ordered Sn0.375Si0.125Ge0.5 (#8), neutral germanium vacancy (next to 3 Ge and 1 Si), (11-20) biaxial strain ε = -0.5% (indexed on the ordered crystal's axes), 32 atoms per cell, elemental reference states by DFT (PBE) (remark: doubtful) => defect formation energy 1.84 eV
CoNiAl2 (#123), (1 1 0) slab, t_film = 4.0 Å by DFT (r2SCAN) => workfunction 4.80 eV
MnFe2Ni2 (#107) by MEAM (force field) => Voigt–Reuss–Hill shear modulus 56.62 GPa, modulus of elasticity (Hill average) 152.7 GPa, elastic stiffness c11 281.5 GPa, elastic stiffness c12 84.85 GPa, elastic stiffness c13 139.8 GPa, elastic stiffness c33 220.0 GPa
AgSe (#216), neutral antisite selenium on the silver sublattice, periodic cell with 32 atoms by PBE+D3(BJ) => density of states within about 0.4 eV of the Fermi energy 0.748 states/eV per atom
HfTi2N3 (#164), substitutional molybdenum on the titanium site, dopant: Mo, 12.5% by DFT (PBEsol) => density of states within about 0.4 eV of the Fermi energy 0.370 states/eV per atom
ordered Mg0.5Zn0.5O (#166) by SevenNet-0 (machine-learned potential) => volume per atom 9.9 Å3/atom
K5Ba2Sb3 (#139) by DFT (PBEsol) => volumetric mass density 3.236 g/cm3, mean nearest-neighbour distance 3.576 Å, unit cell dimension a 5.808 Å, c 25.42 Å, mean separation ⟨d⟩ between barium and its 4 closest neighbors 3.467 Å
Sn4Si4C5Ge3 (#6), neutral tin vacancy (site 1 of 4), supercell size: 32 atoms, reference: pure elements by SevenNet-l3i5 (machine-learned potential) => defect formation energy 2.71 eV
InAlNSb (P3m1), (11-20) surface, 7.9 Å film by DFT (PBEsol) (remark: doubtful: it includes the strain energy of another functional's geometry) => specific surface energy 0.23 J/m^2
wurtzite ZnTe (P63mc), (11-20) surface, 8.6 Å film by HSE06@PBE => calculated minimum direct band gap 2.975 eV; vs expt.: ZnTe (P63mc): optical gap 3.13 eV (nanostructure, 1.5 nm, (11-20) face, UV-Vis absorption)
NbSSe, Te substituting for Se in a sheet, 1 in 12 by GFN1-xTB (tight binding) (remark: doubtful: the average over energy may be far from the value at the Fermi level itself, and can even change the other way) => density of states within about 0.4 eV of the Fermi energy 0.977 states/eV per atom
Fe5PtNi4 (Pmmm) by DFT (PBE) => E_f -0.09 eV/atom